Q: What does GGA-PBE give for the (001) surface of γ-CuTi (film 11.9 angstroms in thickness)?
A: The vacuum work function is 4.14 eV.

Q: What does GGA-PBEsol give for α-cristobalite germanium dioxide in P41212, no. 92?
A: The crystal density is 3.899 g cm⁻³, the mean NN distance is 1.753 angstrom, the a-axis length is 4.981 angstrom and the mean separation ⟨d⟩ between germanium and its 4 closest neighbors is 1.754 angstrom.
Experiment gives GeO2 (P41212) a = 4.99, c = 7.06 Å (α-cristobalite type). Experiment gives GeO2 (rutile structure, P42/mnm) a density of 6.279 g/cm³ (298 K).

Q: What does GGA-PBE give for rhombohedral AlSc3ZnMgO8 in R3m, no. 160 (remark: doubtful: it includes the strain energy of another functional's geometry)?
A: The ΔH_f is -2.98 eV per atom.

Q: What does GGA-PBE give for trigonal Zn3SSe2 in P3m1, no. 156?
A: The calculated largest energy gap near the Fermi level is 1.394 eV and the calculated HOMO-LUMO energy gap ΔE_HL is 1.394 eV.

Q: What does GGA-PBEsol give for the (010) surface of orthorhombic AlGa2As3 in Imm2, no. 44 (film 18.1 angstroms in thickness)?
A: The valence band maximum below the vacuum level is 5.10 eV.

Q: What does rSCAN give for hexagonal La2Be3As4 in P-6m2, no. 187?
A: The average DOS within approximately ±0.4 eV of the Fermi level is 0.176 states/eV per atom.

Q: What does r2SCAN meta-GGA give for a neutral Fe vacancy in KFeSe2 in C2/c (32-atom cell, from the pure elements)?
A: The formation energy E_f is 3.20 eV.

Q: What does PBE+D3(BJ) give for a sheet of rhombohedral antimony telluride in R-3m, no. 166 (N = 2 layers)?
A: The cleavage energy is 0.49 J m-2.

Q: What does GGA-PBE give for monoclinic TaHfS2Te2 in P2/m, no. 10?
A: The average DOS within approximately ±0.2 eV of the Fermi level is 0.468 states/eV per atom.

Task: estimate the r2SCAN meta-GGA result for the (11-20) surface of BaSrO2 in R-3m (7.6 Å film).
Answer: γ_surf 0.93 J m-2

Q: What does PBE0 give for trigonal GaInN2 in P3m1, no. 156?
A: The calculated largest energy gap near the Fermi level is 1.935 eV and the calculated HOMO-LUMO energy gap ΔE_HL is 1.935 eV.
When In0.5Ga0.5N (alloy, wurtzite, P63mc) is measured, the band gap is 1.75 eV (film, 295 K, optical absorption).

Q: What does GGA-PBEsol give for orthorhombic AlGa2AsSb2 in Imm2, no. 44 (remark: doubtful: the gap is so narrow that the bands may be inverted)?
A: The CBM effective mass is 0.03 m_e.

Task: estimate the SevenNet-0 (machine-learned potential) result for rhombohedral yttrium orthoaluminate in R-3c, no. 167.
Answer: average volume per atom 10.4 A^3/atom
In the lab, YAlO3 (P63/mmc) shows a volume of 12.34 Å³/atom (diffraction).

Task: estimate the GGA-PBEsol result for cubic NbCs2SbO6 in Fm-3m, no. 225 (remark: doubtful: the cell and its end members may not have kept one structure).
Answer: energy relative to the composition-weighted average of CsSbO3 and CsNbO3 in their Pm-3m forms -36.29 meV atom⁻¹

Task: estimate the GGA-PBEsol result for a (010) film of Nb2As3P (about 8 Å thick (on the ordered crystal's own axes), with Bi for the outermost As).
Answer: mean NN distance 2.558 angstrom and thickness d from the bottommost to the topmost atom 8.466 angstrom

Task: estimate the HSEsol result for monoclinic PZT 50/50 in Pm, no. 6.
Answer: calculated largest energy gap near the Fermi level 3.571 eV and calculated HOMO-LUMO energy gap ΔE_HL 3.571 eV

Q: What does DFT-LDA give for a zinc dopant on a manganese site (ZnMn) in cubic FeMn in Pm-3m, no. 221 (6.25% Zn-doped) (remark: doubtful: the average over energy may be far from the value at the Fermi level itself, and can even change the other way)?
A: The average DOS within approximately ±0.4 eV of the Fermi level is 1.476 states/eV per atom.

Q: What does PBE+D3 give for the (100) surface of tetragonal rutile tin dioxide (film 4.8 angstroms in thickness)?
A: The valence band maximum below the vacuum level is 8.18 eV.
Measurements on SnO2 (P42/mnm) find an ionisation energy of 7.9 eV.

Q: What does GGA-PBEsol give for cubic MnAu in Pm-3m, no. 221?
A: The a-axis length is 3.138 angstrom.
In the lab, it shows a = 3.255 Å (β, CsCl type).

Q: What does GGA-PBEsol give for a neutral vacancy on the tin sublattice (VSn) in monoclinic cadmium metastannate in C2/m, no. 12 (pure-element reservoirs, 30-atom supercell)?
A: The formation energy E_f is 10.34 eV.

Task: estimate the HSE06 hybrid DFT result for a sheet of Sb2SeTe2.
Answer: calculated largest energy gap near the Fermi level 1.104 eV and calculated HOMO-LUMO energy gap ΔE_HL 1.104 eV

Task: estimate the GGA-PBE result for a (110) film of NiFeBeSi (roughly 8 Å in thickness, outermost Be sites occupied by Mg).
Answer: vacuum work function 3.30 eV

Q: What does r2SCAN meta-GGA give for an oxygen dopant on a nitrogen site (ON) in γ′-PdFe3N (25% O-doped)?
A: The average DOS within approximately ±0.4 eV of the Fermi level is 0.652 states/eV per atom, the degree of spin polarisation around E_F is -80.51 %, the M_tot per cell is 33.98 Bohr magnetons and the maximum local spin moment is 2.824 Bohr magnetons.

Task: estimate the PET-OMAD-S (machine-learned potential) result for the (11-20) surface of ferroelectric lithium niobate (film 10.4 angstroms in thickness).
Answer: γ_surf 1.11 J m-2

Task: estimate the RPBE result for rutile TiO2 in P42/mnm.
Answer: average volume per atom 10.9 A^3/atom
In experiments on it, the volume is 10.41 Å³/atom (diffraction).

Task: estimate the GGA-PBEsol result for the (010) surface of In2AlP2Sb in Imm2 (4.2 Å film).
Answer: valence band maximum below the vacuum level 4.55 eV

Task: estimate the GGA-PBE result for a chlorine dopant on a carbon site (ClC) in hexagonal tungsten carbide (1-in-18 replacement) (remark: doubtful: it includes the strain energy of another functional's geometry).
Answer: substitutional energy 3.88 eV

Q: What does WC give for the (110) surface of monoclinic CoFe2Mn2 in C2/m, no. 12 (film 11.1 angstroms in thickness)?
A: The vacuum work function is 4.09 eV.

Task: estimate the GGA-PBE result for a phosphorus dopant on an oxygen site (PO) (site 5 of 6) in trigonal Zn3CdMg2O6 in P3m1, no. 156 (1-in-18 replacement) (remark: doubtful: the moment doesn't fit the electron count, so bands are partly filled on this k-mesh).
Answer: M_tot per cell 1.119 Bohr magnetons and maximum local spin moment 0.307 Bohr magnetons

Task: estimate the rSCAN result for orthorhombic Ga3AlAs3Sb in Pmm2, no. 25.
Answer: harmonic mean of the directional hole effective masses 0.277 m_e

Task: estimate the LAK result for monoclinic In3Al3P4As2 in Cm, no. 8 (remark: doubtful: it includes the strain energy of another functional's geometry).
Answer: ΔH_f -0.53 eV per atom

Task: estimate the HSE06@PBE result for the (010) surface of monoclinic LiSbSe2 in Cm, no. 8 (film 8.6 angstroms in thickness).
Answer: EA 4.40 eV